DFT results

According to LDA, rhombohedral NaAlSSe (R3m) (on the lattice of AgAlSSe) has a min. optical phonon freq. at Γ (imag. as negative) of 32.15 cm^-1. According to PBE, W3Ag (P2/m) (+3% biaxial strain in the (010) plane) has a density of electronic states g(E) within roughly 0.2 eV on either side of the Fermi level of 0.704 states/eV per atom, an E_strain of 32.26 meV atom⁻¹ and an average in-plane stress (σxx + σyy)/2 (tensile > 0) of 9.985 GPa. At the HSE06 level, Ti2VS4Se2 (P3m1) (-3% biaxial strain in the (0001) plane) shows a calculated band gap of 0.00 eV. At the revTPSS level, hexagonal TaMn2B6 (P6/mmm) shows a density of electronic states g(E) within roughly 0.2 eV on either side of the Fermi level of 0.294 states/eV per atom, a spin polarization near the Fermi level of -18.32 % and a maximum atom-resolved spin moment of 1.786 Bohr magnetons. According to revPBE, hexagonal InSn (P63/mmc) (remark: doubtful: it includes the strain energy of another functional's geometry) has a formation energy from the elements of 0.15 eV per atom. At the PBEsol level, tetragonal W2MoGe3Si3 (I4mm) shows a V/N of 14.1 Å³/atom. According to PBEsol, B3 BeSe (remark: without LO-TO splitting) has a highest Γ-point phonon frequency of 511 cm^-1. Experiment gives BeSe (F-43m) a highest zone-centre phonon of 501 cm⁻¹ (film, Raman scattering). According to rev-vdW-DF2, PbCdSnTe4 (R3m) has a formation energy from the elements of -0.22 eV per atom. At the PBE level, zircon-type ScPO4 (I41/amd) (+2% biaxial strain in the (001) plane) shows a V/N of 11.1 Å³/atom. Experimentally, unstrained ScPO4 (I41/amd) has a volume of 10.50 Å³/atom (diffraction). According to PBE, wurtzite InAs (-1% biaxial strain in the (0001) plane) has a V/N of 29.2 Å³/atom. Experimentally, unstrained InAs (F-43m) has a volume of 27.79 Å³/atom (diffraction). According to PBEsol, rhombohedral ordered Cs0.5K0.5Cl (R-3m) (at 6 GPa) (remark: doubtful) has a unit cell dimension c of 22.51 angstrom. At the PBE level, hexagonal NbWMoC3 (P-6m2) (P-6m2 order with 0% unlike pairs) shows a density of 10.45 g/cm^3, a mean nearest-neighbour distance of 2.205 angstrom, a lattice constant a of 2.960 angstrom and a unit cell dimension c of 17.13 angstrom. At the r²SCAN level, cubic Laves phase CaPd2 shows a density of electronic states g(E) within roughly 0.2 eV on either side of the Fermi level of 0.495 states/eV per atom and a melting temperature Tm of 1522 K. Experimentally, it has a melting point of 1573 K. According to r²SCAN, rhombohedral KV4Ni3O12 (R-3) has a magnetic moment of 0.15 μB/atom. According to PBE, hexagonal RbSn2AsBr2 (P-6m2) has an elastic stiffness constant C44 of 15.09 GPa, a ν_VRH of 0.312, a polycrystalline longitudinal sound velocity of 3.026 km s⁻¹, a transverse elastic wave velocity in the polycrystal of 1.582 km s⁻¹ and a θD from elastic constants of 163.8 K. According to LAK, rhombohedral BiTiO3 (R3m) (remark: doubtful: it includes the strain energy of another functional's geometry) has a formation energy from the elements of -2.19 eV per atom. According to PBE0, trigonal TiSn3S2Se6 (P3m1) has a calculated minimum direct band gap of 1.758 eV. At the PBE level, cubic SrZrO3 (Pm-3m) (+3% biaxial strain in the (111) plane) shows a lattice constant a of 4.218 angstrom, a density of 5.027 g/cm^3, a mean nearest-neighbour distance of 2.274 angstrom, a distance from strontium to the closest atom in its first coordination shell of 2.932 angstrom, a longest Sr bond length in the first coordination shell of 3.033 angstrom and a strain component in the direction normal to (111) of -2.234 %. Measurements on unstrained SrZrO3 (cubic perovskite, Pm-3m) find a = 4.154 Å and a density of 5.48 g/cm³ (pycnometry). According to PBE+D3(BJ), trigonal Se (P3121) (+2% biaxial strain in the (0001) plane) has an E_strain of 1.520 meV atom⁻¹ and an average in-plane stress (σxx + σyy)/2 (tensile > 0) of 0.535 GPa. According to PBE, monoclinic Ag2In2SeTe3 (C2) (remark: doubtful: the gap is so narrow that the bands may be crossed or inverted) has a calculated band gap of 0.10 eV. At the LDA level, tetragonal BaSrOTe (P4/mmm) shows a calculated minimum direct band gap of 1.252 eV. According to PBEsol, Si7Ge3Sn4 (R3m) has a lattice constant a of 4.075 angstrom, a unit cell dimension c of 70.93 angstrom, a density of 4.343 g/cm^3, a mean nearest-neighbour distance of 2.467 angstrom, a distance from germanium to the closest atom in its first coordination shell of 2.394 angstrom and a longest Ge bond length in the first coordination shell of 2.560 angstrom. According to HSE06@PBE, cubic ordered Al0.75Ga0.25P (P-43m) (+0.8% biaxial strain in the (111) plane) has a calculated minimum direct band gap of 2.288 eV. At the vdW-DF-C09 level, cubic Sr2TiSnO6 (Fm-3m) shows a V/N of 12.8 Å³/atom.